Calculated properties

Formula	Symmetry	Case	Functional	Remark	Result	lab value
CdZnPtPd$_3$	I4/mmm	-	HSEsol	-	calculated band gap 0.00 eV	-
Au$_4$La$_3$Sr	P4/mmm	point defect V$_{\mathrm{La}}^{×}$ (site 1 of 3), 32-atom simulation cell, with respect to the elemental phases	HSE	doubtful: it includes the strain energy of another functional's geometry	formation energy 1.80 eV	-
KNaRu2O6	C2/c	Cs substituting for K, 1 in 4	GGA-PBEsol	not the ground state; doubtful: two programs disagree under PBEsol	substitution energy 0.17 eV	-
Cu$_3$Rh$_3$Ir	P6$_3$/m	-	GGA-PBEsol	-	volume 12.8 Å³/atom	-
Ga2Te5	I4/m	-	HSE	-	calculated widest gap near the Fermi level 1.629 eV; calculated gap between filled and empty levels 1.629 eV	Ga2Te5 (I4/m): smallest direct gap 1.36 eV (film, optical absorption corrected for scattering)
GaNb$_4$C$_2$P	P$\bar{6}$m2	point defect Nb$_{\mathrm{i}}^{×}$, 32-atom host supercell	HSE	-	density of states within about 0.4 eV of the Fermi level 0.274 states/eV per atom	-
CaIr4Zn8	I4/mmm	neutral Zn vacancy (next to 4 Ir and 6 Zn), 26-atom cell	GGA-PBEsol	-	density of states within about 0.4 eV of the Fermi level 0.432 states/eV per atom	-
Cu$_2$Ni$_3$Ir	P$\bar{3}$m1	-	GGA-PBEsol	doubtful	net magnetic moment 0.24 μB/atom	-
AgPd$_2$RhSc$_4$ (10$\bar{1}$0) surface	R$\bar{3}$m	6.7 Å thick film	r2SCAN+D3(BJ)	-	density of states within about 0.2 eV of the Fermi level 0.750 states/eV per atom	-
In$_4$Pd$_5$Hf (110) surface	P4/mmm	9.4 Å thick film	HSE	-	work function 4.39 eV	-
ruthenium monoboride (RuB)	Immm	(010) slab, 7.4 Å thick film	HSE	-	work function 5.50 eV	-
ordered Ga$_{0.5}$Al$_{0.5}$Bi	I$\bar{4}$2d	-	GGA-PBEsol	-	volume 31.9 Å³/atom	-
BiAuRb$_2$	Cmcm	-	PET-OMat-S (machine-learned potential)	-	shear modulus (Hill average) 6.29 GPa; Young's modulus (Hill average) 16.47 GPa; Poisson's ratio (Hill average) 0.310	-
CsFr$_3$H$_4$O$_4$	P1	-	r²SCAN	-	formation energy -1.36 eV/atom	-
Mg$_2$BaP$_2$O$_8$	P$\bar{3}$	-	r²SCAN	-	formation energy -3.00 eV/atom	-
Cu$_4$Co$_3$ (100) surface	I4mm	6.2 Å thick film	PET-OMat-S (machine-learned potential)	-	surface energy 2.00 J/m2	-
Os$_4$Sb$_4$TeS$_3$	P1	-	B3LYP	doubtful: it includes the strain energy of another functional's geometry	energy of mixing from OsSbTe and OsSbS in the P21/c structure 47.59 meV/atom	-
CoCuAgAl2	Cmcm	-	DFT-LDA	doubtful: it includes the strain energy of another functional's geometry	formation energy 0.16 eV/atom	-
cementite-type Cr$_3$C (001) surface	-	8.9 Å thick film	MACE-MPA-0 (machine-learned potential)	-	surface energy 3.28 J/m2	-
Fe$_3$Pt$_2$Si$_2$	C2/m	-	HSE	doubtful: it relaxed to a cell whose proportions differ from the given one's by over 8%	calculated band gap 0.00 eV	-
PtSbSe (010) surface	Pmn2$_1$	15.5 Å thick film	GGA-PBEsol	-	work function 4.36 eV	-
PbMgSSe (11$\bar{2}$0) surface	P$\bar{6}$m2	8.0 Å thick film	HISS	-	calculated band gap 2.54 eV	-
ZnHf$_5$ (110) surface	P4/mmm	8.9 Å thick film	HSE	-	work function 4.01 eV	-
Mn2Co3Al	Cmmm	(010) surface, 17.8 Å film	HSE	doubtful: it includes the strain energy of another functional's geometry	surface energy 1.45 J/m2	-
InCu$_4$Ca	F$\bar{4}$3m	point defect V$_{\mathrm{In}}^{×}$, 24-atom simulation cell, with respect to the elemental phases	HSE	doubtful: it includes the strain energy of another functional's geometry	formation energy 1.66 eV	-
ZrMg$_2$O$_4$	I4$_1$/amd	point defect Ga$_{\mathrm{Mg}}$, 1 out of 8	r2SCAN+D3(BJ)-ATM	doubtful: it includes the strain energy of another functional's geometry	substitution energy 4.78 eV	-
L21 InPd$_2$Ti	-	-	PET-OMat-S (machine-learned potential)	-	volume 16.8 Å³/atom	-
Sn$_2$Sc$_6$Si (10$\bar{1}$0) surface	P$\bar{6}$2m	6.6 Å thick film	r2SCAN+SOC	-	density of states within about 0.2 eV of the Fermi level 1.430 states/eV per atom	-
Ir$_5$V (100) surface	Cmmm	3.8 Å thick film	vdW-DF-C09	doubtful: it includes the strain energy of another functional's geometry	surface energy 3.95 J/m2	-
ordered ZrS$_{1.5}$Te$_{0.5}$	C2/m	point defect V$_{\mathrm{Te}}^{×}$, 36-atom host supercell	MVS	-	calculated widest gap near the Fermi level 0.748 eV; calculated gap between filled and empty levels 0.000 eV	-
rhombohedral BiFeO3	R3c	Sc substituting for Fe, 1 in 8	r²SCAN	-	net spin moment of the cell 5 μB; largest spin moment on one atom 3.916 μB	-
CaMg5As4	P-3m1	(11-20) surface, 6.4 Å film	HISS	-	calculated smallest direct gap 1.513 eV	-